DFT results

Calculations on PdCu3O4 [Pmmm] with r2SCAN+U yield a maximum magnetic moment on an individual atom of 0.63 μB, a magnetization of 0.00 T, a spin polarization ratio at the Fermi energy (absolute value) of 0.00 % and a FM stabilisation energy against the most favourable competing order of -21 meV per magnetic atom.
Calculations on MgSb5 [P63/mcm] with r2SCAN+rVV10 yield a V/N of 28.2 Å³/atom.
Calculations on Nb3Zr6C2N7 (01-15) [R-3m] with DFT-r2SCAN yield a γ_surf of 2.18 J/m².
With DFT-r2SCAN, we obtain for spinel Zn2SiO4 (100) a γ_surf of 0.96 J/m².
Calculations on Co2Mn3Ge5 [P3m1] with DFT-r2SCAN yield a density ρ of 6.60 g/cm3, an E_hull (compound itself excluded from the hull) of 71 meV atom⁻¹, an atomization energy per atom of 3.96 eV/atom and a Fermi-level density of states of 0.29 per eV per atom.
Calculations on Ni3Ge2 (01-12) [R-3m] (no spin) with DFT-r2SCAN yield a γ_surf of 1.35 J/m².
Calculations on MoNbO4 [I4_1md] with r2SCAN+U yield a formation energy from the elements of -2.59 eV/atom.
In experiments on NiSi (Pnma), the volume is 12.15 Å³/atom (diffraction). With DFT-r2SCAN, we obtain for NiSi [Pmmn] a V/N of 11.3 Å³/atom.
Calculations on Mg3(PO4)2 [Cmce] with DFT-r2SCAN yield a calculated band gap of 5.91 eV.
Calculations on MnFeP2O8 [Pmc2_1] with a study of an altermagnet's splitting in HSE06 (with r2SCAN+U's k-mesh correction) (remark: from a coarse k-mesh) yield a HSE06-calculated average altermagnetic (AM) splitting of opposite-spin bands of 0.015 eV.
With DFT-r2SCAN, we obtain for BPO4 [C2221] a formation energy from the elements of -2.46 eV/atom.
Calculations on LaYCrO6 [P1] with DFT-r2SCAN yield a V/N of 13.7 Å³/atom.
Calculations on Al5Os8Re2Ta5 [I4/mmm] with DFT-r2SCAN yield an incompressibility of 286 GPa.
Calculations on V3Sn2S6 (2-1-13) [R-3] with DFT-r2SCAN (remark: perhaps lowered by a distortion) yield a γ_surf of 0.41 J/m².
With r2SCAN+U, we obtain for grattarolaite (Fe3O7P) a modulus of rigidity of 54 GPa and a tensile modulus of 145 GPa.
Calculations on Pd2IrMn2 [Cmmm] with DFT-r2SCAN yield a density ρ of 11.92 g/cm3, an E_hull (compound itself excluded from the hull) of 173 meV atom⁻¹, an atomization energy per atom of 4.64 eV/atom and a Fermi-level density of states of 0.52 per eV per atom.
With DFT-r2SCAN, we obtain for Cu3IrMn4 [P4mm] an incompressibility of 128 GPa.
Calculations on BeCd2O3 [P-42_1m] with DFT-r2SCAN yield a calculated band gap of 0.74 eV.
With DFT-r2SCAN, we obtain for Al6MoTi [Cmmm] a modulus of rigidity of 110 GPa and a tensile modulus of 259 GPa.
With DFT-r2SCAN, we obtain for MoTiP2 [Imm2] a V/N of 14.7 Å³/atom.
With DFT-r2SCAN, we obtain for Au3Os7Ta20 [Amm2] an incompressibility of 257 GPa.
With DFT-r2SCAN, we obtain for kesterite ZnAg2SiS4 a V/N of 20.8 Å³/atom.
Calculations on Ca2Mn3Ni3Al2B2 [P6mm] with DFT-r2SCAN yield a maximum magnetic moment on an individual atom of 2.90 μB, a magnetization of 0.00 T, a spin polarization ratio at the Fermi energy (absolute value) of 0.00 % and a FM stabilisation energy against the most favourable competing order of -7.4 meV per magnetic atom.
Calculations on BeCoW [Cmcm] with DFT-r2SCAN yield a density ρ of 12.39 g/cm3, an atomization energy per atom of 5.63 eV/atom and a Fermi-level density of states of 0.65 per eV per atom.